Simulation summary

We ran HSE06 on CuPS₃ (P4₂/mnm, #136) and found that its calculated minimum direct band gap is 2.340 eV. Experimentally, it has a band gap of 2.2 eV (298 K, UV-vis diffuse reflectance).

We ran r²SCAN on MnRh2Ge4 (P4/mmm) and found that its elastic constant C33 is 246.0 GPa, its elastic constant C44 is 23.89 GPa, its ν_H is 0.410, its speed of sound (longitudinal, polycrystalline) is 4.865 km s⁻¹, its transverse wave speed c_T in a polycrystalline solid is 1.903 km s⁻¹ and its θ_D^el is 261.6 K.

When AgInS₂ (R-3m, #166) is calculated with HSE06, the calculated bandgap energy is 1.03 eV. Experimentally, AgInS2 (chalcopyrite, I-42d) has a band gap of 1.9 eV.

When Fe₄IrRhSi₂ (P-4m2, #115) is calculated with vdW-DF2, the calculated bandgap energy is 0.00 eV.

When WMo₂Pt₂ (I4mm, #107) is calculated with PET-OMat-S (machine-learned potential), the formation energy from the elements is -0.10 eV/atom.

We ran PET-OMat-S (machine-learned potential) on Co₄Al₃Si (R3, #146) and found that its formation energy from the elements is -0.49 eV/atom.

We ran r²SCAN on Sc₂SeTe₂ (R-3m, #166) (remark: doubtful: it includes the strain energy of another functional's geometry) and found that its formation energy from the elements is -1.55 eV/atom.

We ran BEEF-vdW on Nb5Sb (Cmmm) (on the lattice of Nb5Bi) and found that its calculated bandgap energy is 0.00 eV.

When MnFe₁₄Co (Cmmm, #65) is calculated with PBEsol, the cell volume per atom is 10.8 Å³/atom.

When SnPd₂SeS₂ (C2/m, #12) is calculated with PBEsol, the volumetric mass density is 6.818 g/cm³, the mean nearest-neighbour (NN) spacing is 2.456 Å, the unit-cell parameter a is 13.06 Å, the cell parameter along the b axis is 7.069 Å, the c-axis length is 5.008 Å and the conventional-cell β is 91.36 degrees.

When ScCoF₆ (R-3, #148) is calculated with PET-OMat-S (machine-learned potential) (remark: without LO-TO splitting), the ω_max(Γ) is 575 cm⁻¹.

We ran r2SCAN+SOC on FePd₃B₄ (Pmm2, #25) (spins up-up-down) and found that its highest spin moment of any atom is 1.954 μ_B and its maximum absolute site-resolved orbital moment m_orb is 0.015 μ_B.

When BiAsTe₃ (C2/m, #12) is calculated with r2SCAN+D4+SOC, the cell volume per atom is 32.3 Å³/atom.

When UCu₂Si₂ (I4/mmm, #139) is calculated with rVV10, the net spin moment is 0.00 μB/atom. Measurements on it find a saturation moment per atom of 0.35 μB (single crystal, 2 K, magnetisation).

We ran BEEF-vdW on U₂N₂Te (I4/mmm, #139) (+3.6% shear strain between [100] and [001]) and found that its net spin moment is 0.80 μB/atom.

We ran HSE06 on Ni2In-type SrF₂ (at 12 GPa) and found that its relative change in volume ΔV/V_0 is -12.94 %.